Computed values

crystal & symmetry & system & method & average volume per atom [Å3/atom] & experiment \\
\hline
AlInN2 & P3m1 & +0.75% biaxial strain in the (0001) plane & DFT-LDA & 12.8 & - \\
cubic perovskite O3SnSr & - & - & PET-OMat-S (machine-learned potential) & 13.9 & O3SnSr (Pnma): volume = 13.07 Å³/atom (diffraction) \\
FeSe & P63/mmc & - & PET-OMat-S (machine-learned potential) & 16.7 & volume = 17.06 Å³/atom (diffraction) \\
O2Sn & C2/c & - & GGA-PBE & 16.9 & O2Sn (P42/mnm): volume = 11.92 Å³/atom (diffraction) \\
CuSn3Zr5 & P63/mcm & - & GGA-PBEsol & 20.4 & - \\
MoO12W3 & Pmm2 & -0.8% biaxial strain in the (001) plane & GGA-PBEsol & 13.8 & - \\
GeSi3TiV & C2 & - & PET-MAD-S 1.6 (machine-learned potential) & 13.6 & - \\
Ga2InSb3 & I-4m2 & - & GGA-PBE & 32.5 & - \\
Ba2O6PSb & Fm-3m & - & PBE+D3 & 13.7 & - \\
AlIn5N6 & P3m1 & +1.5% biaxial strain in the (0001) plane & PET-MAD-S 1.6 (machine-learned potential) & 14.9 & - \\
Lu2O6ScY & R3 & - & GGA-PBEsol & 14.0 & - \\
CGe2OS & Cc & +0.75% biaxial strain in the (001) plane & MACE-MPA-0 (machine-learned potential) & 18.0 & - \\
MgO2Zn & R-3m & -0.75% uniaxial strain along [0001] & r²SCAN & 9.5 & - \\
C8GeSi7 & P3m1 & - & GFN1-xTB (tight binding) & 11.4 & - \\
AgAuCl3Cs & Ama2 & +1.2% biaxial strain in the (001) plane & MACE-MPA-0 (machine-learned potential) & 36.4 & - \\
SSeZn2 & P-4m2 & - & GGA-PBEsol & 20.8 & - \\
Al2Ga2InN7Sc2 & Imm2 & - & r²SCAN & 10.2 & - \\
rock-salt LuS & Fm-3m & - & GGA-PBE & 19.6 & volume = 19.12 Å³/atom (diffraction) \\
GaInP2 & R3m & +1% biaxial strain in the (0001) plane & GGA-PBE & 24.0 & - \\
HfO4W & Pc & +3% uniaxial strain along [001] & GGA-PBEsol & 10.9 & - \\
B2FeNi3 & Fmm2 & - & PET-OMat-S (machine-learned potential) & 8.8 & - \\
Ga2Nb3 & P4/mbm & - & PET-OMat-S (machine-learned potential) & 17.1 & volume = 16.77 Å³/atom (diffraction) \\
AlGa3N2P2 & Cm & -2.4% uniaxial strain along [010] & r²SCAN & 15.1 & - \\
TiWS3Se & P3m1 & +0.75% biaxial strain in the (0001) plane & GFN1-xTB (tight binding) & 17.5 & - \\
MgNa2Sn & P63/mmc & -1.5% biaxial strain in the (0001) plane & GGA-PBEsol & 26.5 & unstrained MgNa2Sn (P63/mmc): volume = 27.85 Å³/atom (293 K, diffraction) \\
6H-CSi & P63mc & - & GFN1-xTB (tight binding) & 11.3 & volume = 10.36 Å³/atom (6-layer polytype, diffraction) \\
Nb2NiSi8Ti5 & Pm & -1% biaxial strain in the (001) plane & GGA-PBEsol & 14.4 & - \\
CaCd2P2 & P-3m1 & - & PBE+D3 & 21.9 & volume = 22.28 Å³/atom (diffraction) \\
GaInSb2 & P3m1 & +1% uniaxial strain along [11-20] & GGA-PBEsol & 31.7 & - \\
KLuS2 & R-3m & - & r²SCAN & 24.7 & volume = 24.61 Å³/atom (301 K, diffraction) \\
monoclinic BLaO3 & - & - & GGA-PBE & 13.1 & volume = 12.86 Å³/atom (diffraction) \\
GaInSe2 & I222 & - & DFT-LDA & 24.2 & - \\